DFT results

| crystal | space group | case | method | remark | result | experiment |
|---|---|---|---|---|---|---|
| tetragonal CoCuAl2 intermetallic | P4/mmm | - | PBE | - | unit-cell parameter a 2.887 Å; lattice parameter c 6.001 Å; density 5.859 g cm⁻³; mean nearest-neighbour distance 2.505 Å; min. Al–1NN distance 2.475 Å; maximum first-shell Al–neighbour separation r_max 3.203 Å | - |
| La2S3 | Pnma | +1.5% biaxial strain in the (001) plane | LDA | - | unit-cell parameter a 7.538 Å; unit-cell edge length b 4.154 Å; lattice parameter c 15.31 Å; density 5.182 g cm⁻³; mean nearest-neighbour distance 2.860 Å; min. La–1NN distance 2.847 Å | La2S3 (Pnma): a = 7.66, b = 4.22, c = 15.95 Å (diffraction, on the paper's own axes); unstrained La2S3 (α, Pnma): density 4.9 g/cm³ (pycnometry) |
| tetragonal LaNbO4 (lanthanum niobium oxide) | P-4m2 | - | LDA | - | computed smallest valence-to-conduction band gap at the same k-point 2.036 eV | LaNbO4 (C2/c): optical gap 4.35 eV (from a fit that allows for excitons, at an unstated temperature, by diffuse reflectance, on a powder) |
| natisite-type Li2TiGeO5 | - | at a pressure of 5 GPa | rigid-ion Morse (force field) | doubtful: it relaxed to a cell whose proportions differ from the given one's by over 8% | atomic volume 10.0 Å³ per atom | - |
| HfW4NbC6 | P3m1 | - | PET-MAD-S 1.6 (machine-learned potential) | - | c44 175.5 GPa; Poisson's ratio (Voigt–Reuss–Hill average) 0.296; speed of sound (longitudinal, polycrystalline) 5.850 km/s; transverse sound velocity vt of the polycrystalline aggregate 3.149 km/s; Debye characteristic temperature from elastic data 473.0 K | - |
| ZrTa2TiSi4 | Pmm2 | +1.5% uniaxial strain along [010], other dimensions held | PBE | - | computed Eg 0.00 eV | - |
| trigonal ordered Sc0.5Al0.5N | P3m1 | at a pressure of 20 GPa | r2SCAN | - | static k value 38.7 | - |
| Sn3BiSb5Te12 | - | sheet | r²SCAN+rVV10 | - | E_vac − E_CBM 4.25 eV | - |
| trigonal GaAl2PAs2 | P3m1 | - | GFN1-xTB (tight binding) | - | atomic volume 22.1 Å³ per atom | - |
| TiN (titanium nitride) | - | - | PBE | - | c44 160.1 GPa | C44 163 GPa (cubic) |
| ZrMoN2 | R-3m | - | PET-MAD-S 1.6 (machine-learned potential) | - | atomic volume 11.1 Å³ per atom | - |
| orthorhombic InGa2Sb3 (indium gallium antimonide) | C222 | - | PBEsol | without LO-TO splitting | highest phonon wavenumber at q = 0 (without LO–TO splitting) 208 cm-1 | - |
| tetragonal TlAlF4 (thallium aluminum fluoride) | I4/mcm | - | PET-MAD-S 1.6 (machine-learned potential) | - | heat of formation -3.28 eV atom⁻¹ | - |
| B2 CoFe | Pm-3m | - | PBE | - | density 8.309 g cm⁻³; mean nearest-neighbour distance 2.461 Å; unit-cell parameter a 2.841 Å; average of the 12 shortest interatomic distances from the Co site 2.588 Å | density 8.23 g/cm³ (wairauite, calculated from X-ray cell), a = 2.86 Å (wairauite) |
| Bi3Sb3Se4S2 | P3m1 | at 1.5 GPa | r²SCAN+D3(BJ) | - | unit-cell parameter a 4.072 Å; lattice parameter c 22.50 Å; density 7.051 g cm⁻³; mean nearest-neighbour distance 2.826 Å; min. Se–1NN distance 2.806 Å; maximum first-shell Se–neighbour separation r_max 3.057 Å | - |
| tetragonal RuCoAl2 intermetallic | I4_1/amd | - | PBE | doubtful: it includes the strain energy of another functional's geometry | energy measured from that of the P4/mmm ordering with an unlike-pair fraction of 33% -8.018 meV atom⁻¹ | - |
| TiSi | Cmmm | at 5 GPa | PBEsol | - | atomic volume 13.6 Å³ per atom | - |
| rock-salt ScN | Fm-3m | -0.8% uniaxial strain along [110] | PBEsol | - | DOS within ~0.2 eV of EF 0.030 states/eV per atom; E(ε) − E(0) 1.021 meV atom⁻¹; uniaxial stress (tension positive) -3.281 GPa | - |
| TaRu3 | Pm-3m | - | r2SCAN | - | unit-cell parameter a 3.877 Å; density 13.79 g cm⁻³; mean nearest-neighbour distance 2.742 Å; min. Ru–1NN distance 2.742 Å; maximum first-shell Ru–neighbour separation r_max 2.742 Å | - |
| trigonal HfCo2Cu intermetallic | P3m1 | - | MACE-MPA-0 (machine-learned potential) | - | heat of formation 0.27 eV atom⁻¹ | - |
| rhombohedral Cr2CN | R-3m | ISPIN = 1 | AM05 | - | DOS within ~0.2 eV of EF 1.385 states/eV per atom; Fermi-surface average of vF 2.169 10⁵ m/s | - |
| orthorhombic HfSn2SiO8 | Cmm2 | [010] axis strained uniaxially by -2.25% | PBEsol | - | unit-cell parameter a 6.542 Å; unit-cell edge length b 6.422 Å; lattice parameter c 6.215 Å; density 7.276 g cm⁻³; mean nearest-neighbour distance 1.899 Å; min. Si–1NN distance 1.800 Å | - |
| rhombohedral AuZn3 intermetallic | R-3m | - | PET-OMat-S (machine-learned potential) | - | c11 82.04 GPa; c12 85.42 GPa; c13 63.54 GPa; c33 148.6 GPa; c44 11.50 GPa | - |
| monoclinic Sr2AlTaO6 (strontium aluminum tantalum oxide) | C2/m | [010] axis strained uniaxially by +1.5% | PBE | - | computed smallest valence-to-conduction band gap at the same k-point 3.666 eV | - |
| rhombohedral RuPtNi2 intermetallic | R-3m | - | PBEsol | - | heat of formation 0.05 eV atom⁻¹ | - |
| bcc V | - | +1% biaxial strain parallel to (110) | PBE | - | atomic volume 13.5 Å³ per atom | unstrained V (Im-3m): volume 13.73 Å³/atom (diffraction) |
| monoclinic ordered Si0.5Ge0.5 | Cm | [010]–[001] shear strain: +1.5% | optB88-vdW | - | harmonic average of the effective mass of holes over crystal directions 0.135 m₀ | - |
| orthorhombic RuCuAl2 intermetallic | Cmme | [100] axis strained uniaxially by -2.4% | vdW-DF-C09 | - | DOS within ~0.2 eV of EF 0.437 states/eV per atom; E(ε) − E(0) 8.001 meV atom⁻¹; uniaxial stress (tension positive) -8.554 GPa | - |
| reidite (ZrSiO4) | - | +2% biaxial strain parallel to (100) | PBEsol | doubtful | conduction-band effective mass 3.39 m₀ | - |
| ZnSe (zinc selenide) | - | - | PBEsol | - | density 5.371 g cm⁻³; mean nearest-neighbour distance 2.438 Å; unit-cell parameter a 5.631 Å; average of the 4 shortest interatomic distances from the Se site 2.438 Å | density 5.2 g/cm³, a = 5.666 Å (zincblende (B3)) |
| polar orthorhombic ZrO2 | - | -2% biaxial strain parallel to (001) | r2SCAN | doubtful | harmonic average of the effective mass of holes over crystal directions 2.167 m₀ | - |
| rocksalt TcN | - | - | PBE | - | atomic volume 9.9 Å³ per atom | - |